Computed values

Crystal; Symmetry; System; measured; Method; Remark; Mean atomic volume [Å3/atom]
InGa2Al3As6; Pm, #6; -; -; MACE-MPA-0 (machine-learned potential); -; 24.4
TiO2-II; -; -; TiO2 (P42/mnm): volume = 10.39 Å³/atom (300 K, diffraction); DFT (PBEsol); -; 10.2
TiGeSi2N4O2; P1, #1; -; -; MACE-MPA-0 (machine-learned potential); -; 13.5
Li2FeO3; C2/m; -2% biaxial strain in the (001) plane; -; PET-OMat-S (machine-learned potential); -; 8.6
GeMoAs2F4; Amm2; -; -; PBE+D3(BJ); doubtful; 20.3
YLuP4C4; P4/m, #83; -; -; PET-MAD-S 1.6 (machine-learned potential); -; 15.8
CuNb; Pm-3m; -; -; RPBE; -; 15.6
delta-TiH2; Fm-3m, #225; -; volume = 7.25 Å³/atom (diffraction); CHGNet 0.3.0 (machine-learned potential); -; 7.2
In3GaN4; P3m1; -; -; SevenNet-l3i5 (machine-learned potential); -; 15.0
HfZr3Ti2N6; P-3m1, #164; uniaxially strained by +2% along [11-20]; -; DFT (PBEsol); -; 11.0
Pb2ZrNbO6; I4mm, #107; -; -; vdW-DF-cx; -; 13.8
Ga2SeS; R3m, #160; -; -; PBE+D3(BJ); -; 22.9